Calculated properties

InHOS (space group #11) by r2SCAN+D4 => calculated band gap 1.98 eV
TiMoRu6 intermetallic (space group #123) by BLYP => calculated band gap 0.00 eV
BaPdSiGe2 (space group #107), +3% biaxial strain in the (100) plane, other dimensions held by r2SCAN+SOC => calculated band gap 0.00 eV
BaMgZn2 intermetallic (space group #225) by r2SCAN+D3(BJ) => calculated band gap 0.00 eV
Ti4NiPd intermetallic (space group #123) by r2SCAN+rVV10 => calculated band gap 0.00 eV
alpha-bismuth ferrite, +2% biaxial strain in the (10-10) plane, other dimensions held by HSE06 => calculated band gap 3.59 eV
BeTe (space group F-43m) by N12-SX => calculated band gap 2.74 eV; vs measured: band gap 2.7 eV (zincblende)
CoAl2 intermetallic (space group #139), on the lattice of RuAl2 by optPBE-vdW => calculated band gap 0.00 eV
In3Al2P3Sb2 (space group #160), on the lattice of In3Al2As3Sb2 by HSE06 => calculated band gap 0.00 eV
Pb4S2SeTe (space group #121) by r2SCAN => calculated band gap 0.42 eV
TmBi2O4Br (space group P4/mmm), -1.5% biaxial strain in the (001) plane by HSE06 => calculated band gap 0.00 eV
BaPdF6 (space group Fm-3m) by DD-RSH-CAM => calculated band gap 9.09 eV
GeSi3 (space group #12), on the lattice of SnSi3 by LDA => calculated band gap 0.62 eV
beta-cristobalite SiO2 (space group I-42d), +4.5% biaxial strain in the (100) plane by DD-RSH-CAM => calculated band gap 10.69 eV; vs measured: unstrained SiO2 (phase not stated): band gap 9.0 eV (300 K)
sodium silver indium chloride NaAg2InCl6 (space group #146), -4.5% biaxial strain in the (0001) plane, other dimensions held by HISS => calculated band gap 4.19 eV
Si7C (space group #115) by HSE06 (remark: doubtful) => calculated band gap 0.27 eV